Li2AuSn2 (I41/amd); DFT (r2SCAN); volume: 20.8 Å³ per atom
Sc5Bi (Cmmm, No. 65); MACE-MPA-0 (machine-learned potential); volume: 24.3 Å³ per atom
NaLiO2 (P-6m2, No. 187); r²SCAN50; volume: 10.6 Å³ per atom
Al5N2PSb2 (Imm2, No. 44); DFT (r2SCAN); volume: 17.2 Å³ per atom
Ta2V2GaGe (C2/m, No. 12); PET-OMat-S (machine-learned potential); volume: 15.3 Å³ per atom
ilmenite-type MgGeO3 (R-3); hybrid DFT (HSE06); volume: 9.7 Å³ per atom [experiment: volume 9.67 Å³/atom (diffraction)]
Ca3AlO (Pm-3m); DFT (r2SCAN); volume: 22.6 Å³ per atom
K2HgGeSe4 (I-42m); DFT (PBEsol); volume: 27.0 Å³ per atom
RuFeAl2 (Fm-3m, No. 225); DFT (PBEsol); volume: 12.5 Å³ per atom
Sr3NiAu (C2/m); PET-OMat-S (machine-learned potential); volume: 34.3 Å³ per atom
Rb4I7Cl (Amm2, No. 38); DFT (r2SCAN); volume: 49.8 Å³ per atom
BaIr (P63/mmc, No. 194); DFT (r2SCAN); volume: 37.8 Å³ per atom
Zr4CN3 (P4/mmm, No. 123); DFT (PBEsol); volume: 12.0 Å³ per atom
HgZnSSe (Cm, No. 8); DFT (r2SCAN); volume: 24.3 Å³ per atom
Ga2S2Te (Cc, No. 9); DFT (PBEsol); volume: 25.1 Å³ per atom
WSTe (Imm2); r²SCAN+D3(BJ); volume: 21.7 Å³ per atom
GaPS3Se (P1, No. 1); DFT (r2SCAN); volume: 23.8 Å³ per atom
Sc3Ru2IrAl3 (P-62m); PET-OMat-S (machine-learned potential); volume: 17.2 Å³ per atom
DyCuSi (P63/mmc, No. 194); MACE-MPA-0 (machine-learned potential); volume: 18.6 Å³ per atom [experiment: volume 18.40 Å³/atom (diffraction)]
Rb2TeBr2Cl2I2 (C2/m, No. 12); DFT (r2SCAN); volume: 37.5 Å³ per atom
HfGeSe4 (I41/a); PET-MAD-S 1.6 (machine-learned potential); volume: 22.8 Å³ per atom
VSiO3 (C2/c, No. 15); MACE-MPA-0 (machine-learned potential) (remark: not the ground state); volume: 11.1 Å³ per atom
Ti5In4 (I4/mmm); DFT (PBEsol); volume: 18.5 Å³ per atom
InGa2Te4 (I-42m, No. 121); DFT (r2SCAN); volume: 34.1 Å³ per atom
V2CrRh5 (Amm2); DFT (PBEsol) (remark: not the ground state); volume: 13.1 Å³ per atom
TiPdNiAl (F-43m, No. 216); SevenNet-l3i5 (machine-learned potential); volume: 14.1 Å³ per atom
Hf2TaRh3Zn6 (Cmm2); PET-MAD-S 1.6 (machine-learned potential); volume: 15.4 Å³ per atom
Hf2NiGeSi (C2/m, No. 12); DFT (PBEsol); volume: 15.6 Å³ per atom
HfTiInN (P-3m1, No. 164); DFT (PBEsol); volume: 15.3 Å³ per atom
Sr4PbS5 (I4/mmm, No. 139); r²SCAN+rVV10; volume: 27.0 Å³ per atom
WCo5 (Pm, No. 6); DFT (r2SCAN); volume: 11.5 Å³ per atom
Lu2SnTe (I-42d, No. 122); DFT (PBEsol); volume: 38.2 Å³ per atom